Simulation summary

According to MACE-MPA-0 (machine-learned potential), orthorhombic CoNi2Ru [No. 65] has a bulk modulus of 235 GPa. At the DFT (PBE) level, trigonal Pb3S2Se [No. 164] shows a bulk modulus of 51 GPa. According to PET-MAD-S 1.6+D3(BJ) (machine-learned potential), rhombohedral Lu2ScInN4 [No. 160] has a bulk modulus of 187 GPa. At the DFT (PBEsol) level, cubic NbNi3 [No. 221] (under 7.5 GPa pressure) shows a bulk modulus of 262 GPa. According to MACE-MPA-0 (machine-learned potential), monoclinic InSc3O6 [No. 8] has a bulk modulus of 143 GPa. At the PET-OMat-S (machine-learned potential) level, orthorhombic TaMnGa2 [No. 65] shows a bulk modulus of 122 GPa. At the MACE-MPA-0 (machine-learned potential) level, tetragonal GaAlP2 [No. 115] shows a bulk modulus of 88 GPa. At the DFT (PBE) level, rhombohedral Ca2SiCO6 [No. 155] shows a bulk modulus of 69 GPa. At the PET-OMat-S (machine-learned potential) level, trigonal Al2AsBi [No. 156] shows a bulk modulus of 48 GPa. In experiments on RuAl (Pm-3m), the bulk modulus is 208 GPa (polycrystal, experimental column of Table 8). At the DFT (PBEsol) level, CsCl-type ruthenium monoaluminide shows a bulk modulus of 217 GPa. At the CHGNet 0.3.0 (machine-learned potential) level, tetragonal Ba2TiO4 (dibarium titanate) [No. 139] shows a bulk modulus of 88 GPa. According to DFT (PBEsol), tetragonal Al3NAs2 [No. 119] has a bulk modulus of 95 GPa. As measured, NbV (alloy, Im-3m) has a bulk modulus of 153.8 GPa (from elastic constants measured by in-situ neutron diffraction). At the DFT-LDA level, cubic NbV [No. 221] shows a bulk modulus of 198 GPa. According to vdW-DF, rhombohedral Mg2AsCl [No. 160] has a bulk modulus of 30 GPa. At the PET-OMat-S (machine-learned potential) level, Cd2PCl [P3m1] shows a bulk modulus of 25 GPa. According to PET-OMAD-S (machine-learned potential), half-Heusler MgAuSn has a bulk modulus of 72 GPa. According to PET-OMat-S (machine-learned potential), cubic VFeNi6 [No. 225] has a bulk modulus of 196 GPa. According to DFT (PBE), tetragonal PbAl2SnO6 [No. 123] has a bulk modulus of 164 GPa. According to SevenNet-0 (machine-learned potential), rhombohedral Li2MnV3O8 [No. 160] has a bulk modulus of 105 GPa. At the PET-OMat-S (machine-learned potential) level, orthorhombic Mo2CrN3 [No. 36] shows a bulk modulus of 291 GPa. At the PET-MAD-S 1.6+D3(BJ) (machine-learned potential) level, hexagonal TiSiC2 [No. 186] shows a bulk modulus of 187 GPa. As measured, CdTe (F-43m) has a bulk modulus of 42 GPa (cubic ZnS type, mean cation polyhedral modulus, equals crystal's by symmetry). At the DFT (PBE) level, zinc-blende CdTe [F-43m] shows a bulk modulus of 35 GPa. At the DFT (PBE) level, zinc-blende SiGe [F-43m] shows a bulk modulus of 75 GPa. In experiments on Ag (Fm-3m), the bulk modulus is 101 GPa. At the GFN1-xTB (tight binding) level, 3C-elemental silver shows a bulk modulus of 112 GPa.